DFT results

[r²SCAN+rVV10] SrLa2Y4NiBi5S2 (R3m): ρ_calc = 7.27 g/cm^3, cohesion energy = 4.84 eV/atom, density of states at the Fermi energy = 0.225 per eV per atom
[DFT-HSE06] orthorhombic AgFeS2 (Pna21): computed minimum vertical gap between the valence and conduction bands = 1.94 eV, computed SOC-corrected band gap = 1.83 eV [experiment: AgFeS2 (I-42d): band gap 0.88 eV (nanostructure, optical measurements on nanowire ensembles)]
[r²SCAN+rVV10] Na3As (Cmcm): mean atomic volume = 25.1 Å³/atom [experiment: Na3As (P63/mmc): volume 25.17 Å³/atom (diffraction)]
[r²SCAN+D4] rhombohedral Ta2W2O11 (R-3m): ρ_calc = 6.46 g/cm^3, energy above the convex hull of competing phases = 44 meV per atom
[DFT-HSE06] tetragonal RbLiO (I41/acd): computed minimum vertical gap between the valence and conduction bands = 3.75 eV, computed SOC-corrected band gap = 3.73 eV, ρ_calc = 3.61 g/cm^3, energy above the convex hull of competing phases = -3 meV per atom
[DFT-r2SCAN] cubic Zr4CoNi3Ge4 (P-43m): ΔEf = -0.77 eV/atom
[DFT-HSE06] monoclinic Pb2Gd22O35 (P2/m): computed Eg = 1.98 eV
[r²SCAN+U] Cr8PaSn8As7O48 (C2) (remark: the magnetic order is undecided): magnetic moment = 0.00 Bohr magnetons per atom
[DFT-r2SCAN] tetragonal RhBi (P4/nmm): computed Eg = 0.00 eV [experiment: RhBi (B8_1, P63/mmc): band gap 0 eV (a metal, no gap)]
[r²SCAN+U] monoclinic Cu2NiO4 (C2/c): ΔEf = -0.78 eV/atom
[DFT-r2SCAN] orthorhombic NdTa3O9 (Pmc21), treated as non-magnetic: ΔEf = -3.28 eV/atom
[DFT-r2SCAN] (10-12)-oriented trigonal CoNi2Ga3 surface (P-3m1), slab: large: energy of hydrogen adsorption with the regularized-restored SCAN (r²SCAN) functional = -0.24 eV, *CH3 adsorption energy ΔE from r2SCAN = 0.93 eV, atomic hydrogen adsorption energy minus CH3 adsorption energy from the r²SCAN meta-GGA = -1.16 eV
[r²SCAN+rVV10] orthorhombic LiSbSeS (Pnma): mean atomic volume = 23.5 Å³/atom
[the study of adsorption in HSE06 (starting from r²SCAN's structures)] (001)-oriented tetragonal Ti3TaRu3Cu2 surface (I4mm): DFT-HSE06 adsorption energy of atomic hydrogen = -1.06 eV, ΔE_ads(CO) at the HSE06 level = -4.59 eV, ΔE_ads(H) − ΔE_ads(CO) (HSE06) = 3.53 eV
[a search for hops corrected in HSE06 (with a learned potential, which alone relaxed some or all structures)] Rh2O3(II)-type Cr2O3, ion: Cu, by: interstitial, directions: 1: HSE06 migration barrier of interstitial Cu along the lowest-energy path = 0.35 eV
[DFT-r2SCAN] GaS (Pnnm): bulk modulus K = 38 GPa [experiment: GaS (P63/mmc): bulk modulus 37 GPa]